First-principles data

Task: estimate the GGA-PBEsol result for MgHg4Se5 (I-4m2).
Answer: formation energy -0.39 eV per atom

Q: What does r²SCAN-L give for LaAuAl5Ga (P4mm) (remark: doubtful: it includes the strain energy of another functional's geometry)?
A: The formation energy is -0.45 eV per atom.

Q: What does HSE give for hexagonal perovskite Ba3CaRu2O9 (remark: not the ground state; doubtful: it includes the strain energy of another functional's geometry)?
A: The formation energy is -2.13 eV per atom.

Q: What does SOGGA11 give for ZrTiFe2H2 (C2/m)?
A: The formation energy is -0.28 eV per atom.

Q: What does GGA-PBEsol give for K2CoF6 (Fm-3m) (remark: doubtful)?
A: The formation energy is -2.29 eV per atom.

Task: estimate the MACE-MPA-0 (machine-learned potential) result for Cr2CoC (Pnma).
Answer: formation energy -0.08 eV per atom

Task: estimate the WC result for YFeCrSi2 (I-4m2) (remark: doubtful: it includes the strain energy of another functional's geometry).
Answer: formation energy -0.59 eV per atom

Q: What does PET-OMAD-S (machine-learned potential) give for AgCu3 (P4/nmm)?
A: The formation energy is 0.05 eV per atom.

Q: What does r²SCAN+D3(BJ) give for a sheet of TiAsS4 (P2/m) (1 layer)?
A: The formation energy is -0.72 eV per atom.

Q: What does HSE give for Pd3PtSi8 (C2/m)?
A: The formation energy is -0.33 eV per atom.

Q: What does LDA give for hexagonal gallium sesquisulfide (remark: doubtful: it includes the strain energy of another functional's geometry)?
A: The formation energy is -0.79 eV per atom.
In experiments on Ga2S3 (Cc), the formation enthalpy is -516 kJ/mol (298 K, thermochemical tables).

Task: estimate the r²SCAN+D3(BJ) result for a two-dimensional structure of TiTe5 (Cmcm) (layer number N = 1).
Answer: formation energy -0.32 eV per atom

Q: What does GGA-PBEsol give for MgHf2O5 (Cmcm)?
A: The formation energy is -3.43 eV per atom.

Q: What does SevenNet-0 (machine-learned potential) give for Ti2NbWCo2 (I4/mmm)?
A: The formation energy is -0.27 eV per atom.

Q: What does r²SCAN give for CdHg4S2Se3 (Cm) (remark: doubtful)?
A: The formation energy is -0.33 eV per atom.

Q: What does HSE give for Ca3MoO6 (R-3)?
A: The formation energy is -2.78 eV per atom.